How well do first-principles methods describe C21H12OS2 (P2/c)?

### Volume
| source | value | notes |
|---|---|---|
| expt. | 10.89 Å³/atom | 293 K, diffraction |
| r2SCAN+rVV10 | 10.15 Å³/atom | calculated |
| HSE06+D3(BJ) | 10.45 Å³/atom | calculated |
| r2SCAN+D3(BJ) | 10.24 Å³/atom | calculated |
| rVV10 | 10.28 Å³/atom | calculated |
| BEEF-vdW | 11.82 Å³/atom | calculated |